Calculated properties

DFT (PBEsol) predicts that the (11-20) surface of AuIn2Sn2Sb (space group R-3m) (8.1 Å film) has a work function of 4.4 eV.
DFT (PBEsol) predicts that Hf4V3Fe3W2 (space group R-3m) has a volume of 15 Å³ per atom.
DFT (PBEsol) gives Mg_Ag in La₄Pt₃Ag (space group No. 25) (1 of 4 replaced) a density of states within about 0.4 eV of the Fermi level of 0.801 states/eV per atom.
DFT (r2SCAN) gives Pt5In2Ga (space group Pbam) a transverse speed of sound in a polycrystal of 1.386 km/s and an elastic Debye temperature of 184.9 K.
DFT (PBEsol) gives MgPb₃S₂SeTe (space group No. 107) a hole mass (harmonic mean over directions) of 0.193 m_e.
SG4 gives MgBeGe₂P₄ (space group No. 82) a formation energy of -0.2 eV per atom.
HSE12s gives a (001)-oriented surface of MnGa₁₂ (space group No. 204) (3.7 Å thick layer) (remark: doubtful) a work function of 4.1 eV.
SCAN predicts that Na9Ag3Sb4O16 (space group P2) (remark: doubtful: it includes the strain energy of another functional's geometry) has an energy of mixing from Ag3SbO4 and Na3SbO4 in the P4122 structure of 10.05 meV/atom.
DFT (PBEsol) gives a (010)-oriented surface of Sc₆Au₅Ga (space group No. 65) (14.3 Å thick layer) (remark: doubtful) a density of states within about 0.2 eV of the Fermi level of 0.683 states/eV per atom.
hybrid DFT (HSE06) gives Co_Ni in La₂Ni₂Ga (space group No. 127) (1 of 12 replaced) a density of states within about 0.4 eV of the Fermi level of 0.541 states/eV per atom.
DFT (r2SCAN) gives the (010) surface of Ta3Mo2Rh (space group Cmmm) (20.1 Å film) a density of states within about 0.2 eV of the Fermi level of 0.646 states/eV per atom.
hybrid DFT (HSE06) gives SrIr₂Ge₂ (space group No. 139) a theoretical band gap of 0.0 eV.
HSE06+D3(BJ) predicts that Bi3SbSe4Cl4 (space group Cm) has a theoretical band gap of 1.6 eV.
DFT (PBEsol) gives a (001)-oriented surface of Y₃Cu₄Si₂ (space group No. 12) (23.0 Å thick layer) a theoretical band gap of 0.0 eV.
DFT (PBEsol) predicts that RbKOsO₂F₄ (space group No. 8) has a formation energy of -2.1 eV per atom.
DFT (PBEsol) predicts that Ba₂SH₂ (space group No. 164) has a lowest optical phonon at the zone centre (negative if imaginary) of 71.91 cm⁻¹, a mean electronic relative permittivity of 4.392, a long-wavelength refractive index (mean over directions) of 2.096 and a birefringence (extraordinary less ordinary index) of 0.014.
DFT (PBEsol) gives a (110)-oriented surface of Au₄Ag₄Sn (space group No. 139) (12.6 Å thick layer) a surface energy of 1.2 J/m².
HSE12 gives a thin (100)-oriented layer of Rb₂NaMnF₆ (≈12 Å thick, F → Br substitution at the outermost F sites) (remark: doubtful: this k-mesh is coarse for a metal) a work function of 5.3 eV.
HISS predicts that a 2D slab of Sn₂HfF₈ (space group No. 12) (2-layer) (remark: doubtful) has an electron effective mass of 3.33 electron masses.
hybrid DFT (HSE06) gives Va_Hf⁰ (site 1 of 2) in a sheet of Hf₃PtS₈ (36-site supercell) an electron affinity of 4.7 eV.
As measured, In0.5Ga0.5N (alloy, wurtzite, P63mc) has a band gap of 1.75 eV (film, 295 K, optical absorption). hybrid DFT (HSE06) predicts that Si_Ga (site 2 of 3) in InGaN₂ (space group No. 6) (1 of 6 replaced) has a theoretical widest gap near the Fermi level of 0.949 eV and a theoretical gap between filled and empty levels of 0.000 eV.
SG4 gives Rb₄TeSSe₄ (space group No. 8) a transverse speed of sound in a polycrystal of 1.452 km/s and an elastic Debye temperature of 148.9 K.
DFT (r2SCAN) gives Va_Sb⁰ (site 2 of 4) in InAl₄AsSb₄ (space group No. 160) (70-site supercell, all Δμ = 0 relative to the elemental phases) (remark: doubtful) a formation energy of 3.1 eV.
rSCAN gives Va_Al⁰ (next to 8 Al, 2 Nb and 2 W) in NbWAl₆ (space group No. 12) (24-site supercell) a density of states within about 0.4 eV of the Fermi level of 0.167 states/eV per atom.